Simulation summary

compound  space group  system  method  remark  calculated band gap [eV]  experimental value
Rh2CoAgAl4  R-3m  -  DFT-HSE06  -  0.00  -
tetragonal MnFeNi4Ga2  P4/mmm  uniaxial [001] strain of +1%  HISS  doubtful: it relaxed to a cell whose proportions differ from the given one's by over 8%  0.00  -
rhombohedral MgVBr6  R-3  +3% (0001) biaxial strain  DFT-r2SCAN  -  0.00  -
monoclinic Hf2Nb2Ge3  C2/m  -  DFT-r2SCAN  -  0.00  -
triclinic Al5GaN5As  P1  +2.4% (001) biaxial strain  DFT-r2SCAN  -  1.19  -
monoclinic Ag2CdSiSe3Te  Cm  -  PBEsol+D3(BJ)  -  0.15  -
trigonal Hf2CN4  P-3m1  +1% (0001) biaxial strain  DFT-HSE06  -  3.51  -
rhombohedral Bi2Se2Te  R3m  -  HISS+SOC  -  0.20  Bi2Se2Te (alloy, R-3m): band gap = 0.25 eV (ARPES at 10-80 K)
tetragonal Hf4MoIr3  I4/mmm  -  DFT-HSE06  -  0.00  -
Rb2In2As2O  C2/m  -  revM11  -  5.57  -
tetragonal BaCrS2  P4/nmm  -3% (001) biaxial strain  r2SCAN+SOC  -  0.00  -
NdCu2GeP  I4mm  -  DFT-HSE06  -  0.00  -
triclinic Mg2Cd4Se5S  P1  in the unit cell of Mg2Hg4Se5S  r2SCANh  -  2.24  -
orthorhombic SnPtO4  Cmmm  +1.5% (100) biaxial strain  DFT-HSE06  -  1.39  -
orthorhombic Tl2PdF3Br  Amm2  [001]–[100] shear strain: +6.75%  DFT-r2SCAN  -  1.45  -
LiY2Cu2  P4/mbm  -  HISS  -  0.00  -